First-principles data

At the r2SCAN meta-GGA level, Be₃GeTi₂ (space group R-3m, no. 166) shows a maximum local moment m_max of 0.64 Bohr magnetons, a saturation magnetisation μ_0M_s of 0.00 T, a magnitude of the spin polarisation of the Fermi-level density of states of 0.0 % and an E(lowest non-FM order) − E(FM) of -6 meV per magnetic atom.
According to r2SCAN meta-GGA, CuHMn₂O₆ (space group Pmn2₁, no. 31) has a maximum local moment m_max of 2.39 Bohr magnetons, a saturation magnetisation μ_0M_s of 0.00 T and an E(lowest non-FM order) − E(FM) of -85 meV per magnetic atom.
At the r2SCAN meta-GGA level, InRhU (space group P-62m, no. 189) shows a maximum local moment m_max of 2.27 Bohr magnetons, a saturation magnetisation μ_0M_s of 0.00 T, a magnitude of the spin polarisation of the Fermi-level density of states of 0.0 % and an E(lowest non-FM order) − E(FM) of -34 meV per magnetic atom.
At the r2SCAN meta-GGA level, FeCo6Ga (space group P-6m2) shows a maximum local moment m_max of 2.95 Bohr magnetons, a saturation magnetisation μ_0M_s of 1.70 T, a magnitude of the spin polarisation of the Fermi-level density of states of 66 % and an E(lowest non-FM order) − E(FM) of 95 meV per magnetic atom.
According to DFT (PBE), F₆NbZr (space group Fm-3m, no. 225) has a maximum local moment m_max of 1.41 Bohr magnetons, a saturation magnetisation μ_0M_s of 0.00 T and an E(lowest non-FM order) − E(FM) of -33 meV per magnetic atom.
According to r2SCAN meta-GGA, V2Fe4ZnGe (space group P4/mmm) has a maximum local moment m_max of 1.87 Bohr magnetons, a saturation magnetisation μ_0M_s of 0.00 T and a magnitude of the spin polarisation of the Fermi-level density of states of 0.0 %.
According to r2SCAN+U, trimanganese tetraoxide (space group Pbcm, no. 57) has a maximum local moment m_max of 4.21 Bohr magnetons, a saturation magnetisation μ_0M_s of 0.00 T and an E(lowest non-FM order) − E(FM) of -30 meV per magnetic atom. As measured, Mn3O4 (body-centred tetragonal, I41/amd) has a saturation magnetisation of 0.274 T (0 K). As measured, Mn3O4 (hausmannite, I41/amd) has an ordered moment of 3.17 μB (for Mn, 29 K, octahedral B' site).
According to r2SCAN meta-GGA, Mn2FeGe (space group P4/mmm) has a maximum local moment m_max of 3.41 Bohr magnetons, a saturation magnetisation μ_0M_s of 0.00 T, a magnitude of the spin polarisation of the Fermi-level density of states of 0.0 % and an E(lowest non-FM order) − E(FM) of -31 meV per magnetic atom.
According to r2SCAN+U, Fe3O2(BO3) (space group P2/m) (remark: the magnetic order is undecided) has a maximum local moment m_max of 4.01 Bohr magnetons, a saturation magnetisation μ_0M_s of 0.00 T and an E(lowest non-FM order) − E(FM) of -50 meV per magnetic atom. When Fe3O2(BO3) (low-temperature charge-ordered ludwigite, doubled c, Pnma) is measured, the ordered moment is 2.74 μB (for Fe, 10 K, neutron powder diffraction).
According to r2SCAN+U, CsFeO₂ (space group I-4, no. 82) has a maximum local moment m_max of 3.71 Bohr magnetons, a saturation magnetisation μ_0M_s of 0.00 T and an E(lowest non-FM order) − E(FM) of -222 meV per magnetic atom. When CsFeO2 (Pbca) is measured, the ordered moment is 3.9 μB (for Fe, neutron powder diffraction).
According to DFT (PBEsol), Co₃F₁₅Sc₂ (space group C2/m, no. 12) has a maximum local moment m_max of 2.88 Bohr magnetons, a saturation magnetisation μ_0M_s of 0.08 T, a magnitude of the spin polarisation of the Fermi-level density of states of 7 % and an E(lowest non-FM order) − E(FM) of -82 meV per magnetic atom.
At the r2SCAN meta-GGA level, Fe₂ScSi₂ (space group Pbcm, no. 57) shows a maximum local moment m_max of 2.20 Bohr magnetons, a saturation magnetisation μ_0M_s of 0.00 T and an E(lowest non-FM order) − E(FM) of -94 meV per magnetic atom.